Crystal	Symmetry	Functional	Remark	E_f [eV atom⁻¹]	experiment
Mg2LaZn2	I4/mmm	r²SCAN+SOC	-	-0.3	-
SrIn2SnO6	R3	r2SCAN meta-GGA	-	-2.1	-
Ga2Al5As2Sb5	R3m	r²SCAN+D3(BJ)	doubtful: it includes the strain energy of another functional's geometry	-0.3	-
NaLi4NBr2	R-3m	PBEsol+D3(BJ)	-	-1.2	-
LiCuZn2	P6_3/mmc	PET-MAD-S 1.6 (machine-learned potential)	-	-0.1	-
Sn5Ge4Si	R3m	DFT-LDA	-	0.1	-
CaZnGa2	R-3m	HSE06 hybrid DFT	-	-0.3	-
Zr3Hf2NbN6	P3m1	r2SCAN meta-GGA	-	-1.8	-
BaZrS3	R-3c	MACE-MPA-0 (machine-learned potential)	-	-1.8	-
YScCO	P6_3mc	HSE06 hybrid DFT	-	-2.0	-
Cu3AsSe4	P-43m	DFT-LDA	-	-0.1	Cu3AsSe4 (I-42m): formation enthalpy = -150 kJ/mol (at 298 K, by electromotive force measurements)
LiSnAs	R-3m	DFT-LDA	doubtful: it includes the strain energy of another functional's geometry	-0.4	-